{"formula": "Nb₅S₈", "case": "sheet", "xc": "r2SCAN", "vacuum work function [eV]": 6.13}
{"formula": "magnesium metaniobate", "sg": "Pbcn", "case": "shear strain of +1.5% between the [100] and [010] directions", "xc": "PBEsol", "mean distance to the closest neighbouring atom [Å]": 1.891, "shortest O–neighbor distance in the first coordination shell [Å]": 1.805, "maximum first-shell bond length around oxygen [Å]": 2.314}
{"formula": "Ca₂SO", "sg": "P4/mmm", "xc": "r2SCAN", "formation enthalpy [eV/atom]": -2.56}
{"formula": "Y₂CdZrO₆", "sg": "P2₁/c", "case": "+3% [100] uniaxial strain, lateral dimensions fixed", "xc": "PBE", "mean distance to the closest neighbouring atom [Å]": 2.176, "shortest Cd–neighbor distance in the first coordination shell [Å]": 2.233, "maximum first-shell bond length around cadmium [Å]": 2.250}
{"formula": "double perovskite Ba2MgWO6", "sg": "Fm-3m", "case": "-1.6% biaxial strain in the (001) plane", "xc": "optB88-vdW", "mean atomic volume [Å³/atom]": 13.4, "experiment": "unstrained Ba2MgWO6 (Fm-3m): volume 13.32 Å³/atom (diffraction)"}
{"formula": "TaO2F", "sg": "P4/mmm", "case": "-1.2% uniaxial strain along [001]", "xc": "PBE", "remark": "without LO-TO splitting", "highest-frequency Γ mode without LO–TO splitting [cm^-1]": 516}
{"formula": "FeRhNi₂", "sg": "R-3m", "xc": "PBEsol", "remark": "doubtful: the average over energy may be far from the value at the Fermi level itself, and can even change the other way", "D(E) averaged from about 0.2 eV below to about 0.2 eV above EF [states/eV per atom]": 1.290, "Fermi velocity averaged over the Fermi surface [10⁵ m/s]": 2.667, "spin polarization near the Fermi level [%]": -39.20}
{"formula": "Co2PdNiGe4", "sg": "Pm", "case": "-0.75% biaxial strain in the (001) plane", "xc": "PBE", "mean atomic volume [Å³/atom]": 14.1}
{"formula": "stannite CZGSe", "sg": "I-42m", "xc": "PBEsol", "incompressibility [GPa]": 70}
{"formula": "CeZn5", "sg": "P6/mmm", "xc": "PBEsol", "net spin moment [Bohr magnetons per atom]": 0.09}
{"formula": "Ti₂SnO₆", "sg": "C222", "xc": "RPBE", "mean atomic volume [Å³/atom]": 21.8}
{"formula": "HfWTi₂O₈", "sg": "Pm", "case": "ε_biax = +0.5% in the (001) plane", "xc": "LAK", "remark": "doubtful", "D(E) averaged from about 0.4 eV below to about 0.4 eV above EF [states/eV per atom]": 0.403}